Crystal	Space group	System	Functional	Remark	Result	experiment
ZnTl₃Cl₅	I4/mcm, no. 140	(101) surface plane	r2SCAN	-	ionization energy 6.83 eV	-
ScV3O9	C2/c	(100) surface, slab: large	the study of adsorption in HSE06 (starting from r²SCAN's structures)	-	adsorption energy of OH by HSE06 1.55 eV	-
Al₃CuSc₂	R3̄m, no. 166	-	PBEsol	-	surface energy of the lowest termination of the easiest face 1.47 J/m²	-
Bi₄Te₃Se₃	R3m, no. 160	-	HSE06+D3	-	formation energy -0.35 eV per atom	-
TiZrAs	I4/mmm, no. 139	(114) surface plane	r²SCAN+rVV10	-	surface energy 2.14 J/m²	-
Ni₉Mg₂Pr	R3̄m, no. 166	(011̄8) surface plane	r2SCAN	-	surface energy 1.84 J/m²	-
scheelite-type barium molybdate	I4₁/a, no. 88	(112) surface plane	r2SCAN	-	surface energy 0.50 J/m²	-
MoFeLaCaO₆	P2₁, no. 4	-	r²SCAN+U	-	shear modulus 75 GPa; Young's modulus 197 GPa	-
Sc3RhSi3	Pnma	compare: mixture	RPBE	-	volume in RPBE 17.60 Å³ per atom; formation energy in RPBE -0.936 eV per atom; largest moment on an atom in RPBE 0.00 μB	-
C14 SrMg2	P63/mmc	-	r2SCAN	-	volume 31.4 Å³ per atom	volume 31.40 Å³/atom (diffraction)
RuCa₃O₆	P2₁/c, no. 14	-	r²SCAN+U	the magnetic order is undecided	largest atomic moment 1.22 μB; magnetisation 0.18 T; size of the spin polarisation at Fermi level 100 %; lead of parallel spins over the best other order 3 meV per magnetic atom	-
SnCa₃Se₄	R3̄m, no. 166	-	r²SCAN+rVV10	-	volume 26.3 Å³ per atom	-
AgLa₅S₈	I4̄, no. 82	(110) surface plane	r2SCAN	-	surface energy 0.59 J/m²	-
perovskite thulium orthochromite	-	-	r²SCAN+U	4f moments left out	largest atomic moment 2.37 μB; magnetisation 0.00 T; lead of parallel spins over the best other order -20 meV per magnetic atom	ordered moment 2.58 μB (for Cr, 4.2 K)
Ga₈Pd₁₆RhZr₇	Fm3̄m, no. 225	spin-restricted	r2SCAN	-	volume 16.2 Å³ per atom	-
Cr₇PtN₁₆	Amm2, no. 38	-	r2SCAN	-	calculated band gap 0.00 eV	-